crystal & symmetry & functional & V/N [Å3/atom] & experiment \\
\hline
tetragonal CaLaNi$_{10}$ & P-4m2, #115 & r2SCAN & 13.6 & - \\
Lu2CoRhO6 & P21/c & HSE06 & 10.5 & - \\
tetragonal Ba$_{4}$P$_{2}$Te & I-42d, #122 & r2SCAN+rVV10 & 35.3 & - \\
trigonal NaBaBiF$_{6}$ & P3, #143 & HSE06 & 15.6 & - \\
C14 ZrAl2 & P63/mmc & PBE & 17.7 & - \\
rhombohedral KLuO$_{2}$ & R-3m, #166 & r2SCAN & 15.3 & - \\
BaZn(CO3)2 & I-42d & r2SCANh & 13.6 & - \\
monoclinic ZnCr$_{2}$F$_{6}$ & P2$_{1}$/c, #14 & r2SCAN & 12.4 & - \\
LiMo3NS5 & Cm & r2SCAN+rVV10 & 16.2 & - \\
tetragonal MgSO$_{4}$ & I-4, #82 & HSE06 & 17.7 & MgSO4 (Pnma): volume = 11.39 Å³/atom (300 K, diffraction) \\
monoclinic Gd$_{2}$AlGe$_{6}$ & C2/m, #12 & r2SCAN & 20.4 & - \\
orthorhombic CaMgSi & Pnma, #62 & r2SCAN+rVV10 & 22.6 & volume = 22.68 Å³/atom (100 K, diffraction) \\
orthorhombic Cs$_{3}$Au$_{2}$Br & Cmcm, #63 & r2SCAN+rVV10 & 40.6 & - \\
tetragonal TiSb$_{2}$ & I4/mcm, #140 & r2SCAN & 21.7 & volume = 21.42 Å³/atom (293 K, diffraction) \\
orthorhombic ScWB$_{3}$ & Cmcm, #63 & r2SCAN & 9.9 & - \\
orthorhombic In$_{2}$WO$_{6}$ & Pbcn, #60 & r2SCAN & 12.1 & - \\